B27-titanium monoboride (strained +1.12% in shear between [001] and [010]) was studied in MACE-MPA-0 (machine-learned potential), where its energy difference ΔE with respect to the unstrained lattice equals 0.645 meV atom⁻¹ and its stress in shear equals 1.760 GPa. W4Se3Te5 (space group Pm, no. 6) was studied in PBE+D3(BJ), where its V/N equals 23.0 A^3/atom. Within GLLB-SC, MoWSe2Te2 (space group P-6m2, no. 187) is found to have an electron effective mass m* of 0.66 m_0. Within DFT-HSE06, Sc2AlN3 (space group Immm) (-0.5% biaxial strain in the (001) plane) is found to have a computed band gap of 1.54 eV. Within SevenNet-0 (machine-learned potential), InScO3 (space group C2/m, no. 12) is found to have a VRH shear modulus G of 31.36 GPa, an isotropic Young's modulus in the Voigt–Reuss–Hill (VRH) scheme of 87.23 GPa, a Poisson's ratio (Voigt–Reuss–Hill average) of 0.391, a vL (polycrystal) of 5.754 km/s, a S-wave velocity of the polycrystalline material of 2.437 km/s and a ΘD (elastic) of 348.2 K. Within AM05, RuCoPtSi6 (space group Imm2) (remark: doubtful: it includes the strain energy of another functional's geometry) is found to have an E_form of -0.52 eV/atom. Ta3NbC4 (space group P2/c) was studied in DFT-r2SCAN, where its average DOS within approximately ±0.4 eV of the Fermi level equals 0.302 states/eV per atom. PdNiGeSi (space group Pmc21) (-2.4% uniaxial strain along [100]) was studied in DFT (LDA), where its longest Si–X distance (X = first-shell neighbor) equals 2.411 Å and its average lateral strain equals 0.997 %. Within GW (G0W0 from LDA), perovskite potassium magnesium fluoride (under biaxial strain of +3% in the (001) plane, other dimensions fixed) is found to have a computed direct band gap of 11.52 eV. Within DFT-PBEsol, Sn2GeTe3 (space group P-3m1, no. 164) ((0001) plane strained biaxially by +1%) is found to have a ⟨σ∥⟩ (tension positive) of 0.479 GPa. Within DFT-PBEsol, VMgNaO4 (space group Cmcm, no. 63) (uniaxial strain ε = +2% along [001]) is found to have an energy difference ΔE with respect to the unstrained lattice of 1.861 meV atom⁻¹ and an axial stress under uniaxial loading (tensile positive) of 2.654 GPa. When Mg (P63/mmc) is measured, the volume is 23.79 Å³/atom (diffraction). face-centered cubic magnesium was studied in MEAM (force field), where its V/N equals 23.2 A^3/atom. Within MACE-MPA-0 (machine-learned potential), Sn2CGe (space group P63mc) (+2% biaxial strain in the (0001) plane) is found to have an energy difference ΔE with respect to the unstrained lattice of 5.091 meV atom⁻¹ and a ⟨σ∥⟩ (tension positive) of 1.839 GPa. HfZrMo2Si2 (space group Pmc21) (-1.6% biaxial strain in the (001) plane) was studied in DFT-PBEsol, where its average DOS within approximately ±0.4 eV of the Fermi level equals 0.453 states/eV per atom, its energy difference ΔE with respect to the unstrained lattice equals 9.286 meV atom⁻¹ and its ⟨σ∥⟩ (tension positive) equals -5.677 GPa. Within DFT-PBE, zinc-blende aluminum phosphide (space group F-43m, no. 216) ((110) plane strained biaxially by +1.2%) is found to have an energy difference ΔE with respect to the unstrained lattice of 3.146 meV atom⁻¹ and a ⟨σ∥⟩ (tension positive) of 2.027 GPa. Within rSCAN, SiSn (space group Iba2) is found to have an average DOS within approximately ±0.2 eV of the Fermi level of 0.160 states/eV per atom.